First-principles data

Q: What does GGA-PBEsol give for tetragonal zircon BiO4V (space group I41/amd)?
A: The calculated smallest direct gap is 2.53 eV.

Task: estimate the B3LYP result for orthorhombic BiO4Ta (space group Pnna).
Answer: calculated smallest direct gap 4.81 eV
In the lab, BiO4Ta (P-1) shows a band gap of 3.06 eV (powder, UV-vis diffuse reflectance).

Task: estimate the G0W0@PBE result for wolframite InTaO4 (space group P2/c) (on the r2SCAN structure).
Answer: calculated smallest direct gap 5.62 eV

Q: What does RPBE give for scheelite CaO4W?
A: The calculated smallest direct gap is 4.18 eV.

Task: estimate the r2SCANh result for orthorhombic BaO8SeV2 (space group Pnma).
Answer: calculated smallest direct gap 3.04 eV
Experimentally, it has a band gap of 2.13 eV (powder, UV-vis diffuse reflectance).

Task: estimate the QSGW with the vertex result for hexagonal CdSe (structure relaxed with r2SCAN+rVV10).
Answer: calculated smallest direct gap 2.05 eV
Experimentally, CdSe (P63mc) has a band gap of 1.7 eV (bulk).

Q: What does HSE06 give for orthorhombic Ba3GeS5 (space group Pnma)?
A: The calculated smallest direct gap is 3.35 eV.
In experiments on Ba3GeS5 (Pnma), the band gap is 3.0 eV (orthorhombic, single crystal).

Task: estimate the HSE06+D3 result for trigonal F12H24N6O12S3Sb4 (space group P3).
Answer: calculated smallest direct gap 5.61 eV

Q: What does PBE0 give for rhombohedral Cl3V (space group R-3)?
A: The calculated smallest direct gap is 3.35 eV.
Experimentally, Cl3V (R-3) has a band gap of 2.08 eV (film, 1 layer, 4.3 K, scanning tunnelling spectroscopy).

Task: estimate the GLLB-SC result for rhombohedral AgBiP2Se6 (space group R-3) (structure relaxed with r2SCAN+rVV10).
Answer: calculated smallest direct gap 2.35 eV
As measured, AgBiP2Se6 (R-3) has a smallest direct gap of 1.67 eV (at 20 K, by thermoreflectance, on a thin flake).

Task: estimate the HSE06 result for orthorhombic BaCuGd2O5 (space group Pnma).
Answer: calculated smallest direct gap 3.75 eV

Task: estimate the HISS result for LiGaSe2 (space group Pna21) (on the r2SCAN structure).
Answer: calculated smallest direct gap 3.62 eV
Experiment gives LiGaSe2 (Pna21) a band gap of 3.34 eV (single crystal, 298 K).